Calculated properties

[r2SCAN] γ′-NiFe3N: magnetization M = 1.77 μ_B/atom [observed: saturation moment per atom = 1.43 μB (powder)]
[HSE06] Al4CO4 (Cmc2_1): calculated bandgap energy = 5.19 eV
[harmonic phonons in HSE06 (as a correction to r2SCAN's)] Ba3Sr4O7 (barium strontium oxide) (Immm): per-axis RMS thermal displacement of Ba atoms at 298 K from HSE06 = 0.087 Å, average vibrational frequency of Ba (HSE06) = 105 cm^-1
[HSE06] Cs2Sr(CO3)2 (R-3m): calculated minimum direct band gap = 6.27 eV
[r2SCAN+D3] CNI (R3m): lattice energy (E_latt) = 66.4 kJ/mol, E_latt (no dispersion correction) = 45.8 kJ/mol
[r2SCAN] Fe8Co3 (C2/m), (110) surface: specific surface energy = 2.84 J/m2
[r2SCAN] Y5Ge3C (P6_3/mcm): cell volume per atom = 22.6 Å3/atom
[phonons at Γ and the response to a field (r2SCAN)] ZrSnO3 (zirconium tin oxide) (R3m), temperature: 900, bands: hse06, carriers: holes, doping: 19: static relative permittivity supplied to AMSET = 22.7, effective polar-optical-phonon (POP) energy = 71 meV
[r2SCAN] chalcopyrite SnBeAs2: e-ph coupling parameter for 0.05 doped holes per atom using the r²SCAN functional = 0.273, logarithmic average frequency of the Eliashberg function α²F(ω) from r2SCAN with 0.05 doped holes per atom = 25.3 meV, superconducting critical temperature Tc at a hole doping of 0.05 per atom (anisotropic theory, r2SCAN) = 0.0 K, r2SCAN Tc for p-type doping of 0.05 holes per atom = 0.0 K
[r2SCAN] NbKAs2O8 (P2_1/c): ε(0) = 9.6
[r2SCAN] Ba5Ga5Bi intermetallic (P-6m2): incompressibility = 32 GPa
[r2SCAN] LaAu8Bi3 intermetallic (R3m): cell volume per atom = 21.9 Å3/atom
[r2SCAN] IrCu intermetallic (R-3m): incompressibility = 254 GPa
[r2SCAN] YFe4Al intermetallic (F-43m): incompressibility = 81 GPa
[r2SCAN] Pr4IrAl (F-43m): incompressibility = 59 GPa
[the Wannier-Mott model (on r2SCAN's masses and permittivity)] SnB4S7 (Pmn2_1) (remark: by the Wannier-Mott model): calculated binding energy of the exciton associated with the optical gap = 0.12 eV